| compound | symmetry | case | theory | remark | result | expt. |
|---|---|---|---|---|---|---|
| ClN₃S₄ | Fmm2, #42 | - | rev-vdW-DF2 | - | E_f 0.3 eV/atom | - |
| terbium metaborate | P2₁, #4 | - | DFT (PBE) | 4f moments left out | net spin moment 0.0 μ_B/atom | - |
| B₆CrScTa | Pmma, #51 | - | DFT (PBE) | - | net spin moment 0.0 μ_B/atom | - |
| Lu2Au2Sn | P42/mnm | - | DFT (r2SCAN) | - | E_f -0.9 eV/atom | - |
| BiN₄PbTh₄ | P-3m1, #164 | - | r2SCAN+rVV10 | - | theoretical Eg 0.0 eV | - |
| CuMg2BSe4 | Pc | - | r2SCAN+rVV10 | - | cell volume per atom 21 Å3/atom | - |
| F₅NpSr | Cc, #9 | - | DFT (r2SCAN) | the magnetic order is undecided | largest site-resolved magnetic moment 3.55 μ_B; magnetic polarization J 0.49 T; lowest energy among non-FM spin configurations, referenced to FM 0.0 meV per magnetic atom | - |
| GeIr₂LuSi | P4/nmm, #129 | - | DFT (PBE) | - | theoretical Eg 0.0 eV | - |
| titanium(IV) fluoride | Pmmn, #59 | - | r2SCAN+rVV10 | - | net spin moment 0.0 μ_B/atom | - |
| Mo₃Si₄U₂ | P2₁/c, #14 | - | DFT (r2SCAN) | - | net spin moment 0.5 μ_B/atom | - |
| Ag₅Au₃Hg₄P₈ | P2/m, #10 | - | r2SCAN+rVV10 | - | D_calc 8.58 g/cm^3; formation energy with respect to competing phases 14 meV per atom; cohesion energy 3.00 eV/atom | - |
| MnPdF5 | P-1 | - | DFT (r2SCAN) | - | D_calc 4.48 g/cm^3; formation energy with respect to competing phases 59 meV per atom; cohesion energy 3.85 eV/atom | - |
| FeRh5 | P-3m1 | - | DFT (r2SCAN) | - | net spin moment 0.6 μ_B/atom | - |
| Ca₃Ge₈K₂ | Pm, #6 | - | DFT (r2SCAN) | - | theoretical Eg 0.4 eV | - |
| epsilon-Bi2O3 | Pccn | - | DFT (r2SCAN) | - | net spin moment 0.0 μ_B/atom | - |
| Na4SiO4 | P-1 | - | DFT (r2SCAN) | - | D_calc 2.69 g/cm^3; formation energy with respect to competing phases -71 meV per atom; cohesion energy 4.54 eV/atom | density = 2.65 g/cm³ |
| RhBe3 | P63/mmc | - | DFT (r2SCAN) | - | shear modulus G 45 GPa; Young's modulus of elasticity 123 GPa | - |
| Cu₃IrLa₄O₁₂ | P-1, #2 | - | DFT (r2SCAN) | - | E_f -2.3 eV/atom | - |
| InSc₃ | Pm-3m, #221 | spin polarisation off | DFT (PBE) | - | cell volume per atom 23 Å3/atom | InSc3 (P63/mmc): volume = 23.13 Å³/atom (diffraction) |
| KPb₂S₃Tl | C2, #5 | - | r2SCAN+rVV10 | - | theoretical Eg 1.5 eV | - |
| Eu2CrO4 | I4/mmm | - | DFT (r2SCAN) | - | E_f -3.0 eV/atom | - |
| HgS₃Sr₂ | C2/m, #12 | - | DFT (r2SCAN) | - | E_f -1.7 eV/atom | - |
| K3La(AsO4)2 | P21 | - | DFT (r2SCAN) | - | cell volume per atom 16 Å3/atom | - |
| Cs₆FeMo₂O₁₀ | P1, #1 | - | DFT (r2SCAN) | - | E_f -2.0 eV/atom | - |
| K2RhO2 | Immm | - | r2SCAN+rVV10 | - | E_f -1.2 eV/atom | - |
| sodium fluoborate | I-4, #82 | - | hybrid DFT (HSE06) | - | theoretical minimum direct energy gap 9.36 eV | - |
| AgCuO₆Ru₂ | Immm, #71 | - | DFT (r2SCAN) | - | cell volume per atom 10 Å3/atom | - |
| BrClO₂Y₂ | R3m, #160 | - | DFT (r2SCAN) | - | net spin moment 0.0 μ_B/atom | - |
| zinc thiochromite | Imma, #74 | - | DFT (r2SCAN) | the magnetic order is undecided | largest site-resolved magnetic moment 2.79 μ_B; magnetic polarization J 0.56 T; absolute value of the spin polarization at EF 99 %; lowest energy among non-FM spin configurations, referenced to FM 3 meV per magnetic atom | ZnCr2S4 (Fd-3m): saturation moment per atom = 0.8571 μB (single crystal, in a saturating field, 1.5 K, pulsed-field magnetisation) |
| ordered Mg₀.₅Zn₀.₅Pd | I4/mmm, #139 | - | DFT (r2SCAN) | - | net spin moment 0.0 μ_B/atom | - |
| InNp₂Pd₂ | P4/mbm, #127 | - | DFT (PBE) | - | cell volume per atom 23 Å3/atom | - |
| Cs2TcI6 | P-3m1 | - | r2SCAN+rVV10 | - | largest site-resolved magnetic moment 2.31 μ_B; magnetic polarization J 0.00 T; lowest energy among non-FM spin configurations, referenced to FM -19 meV per magnetic atom | - |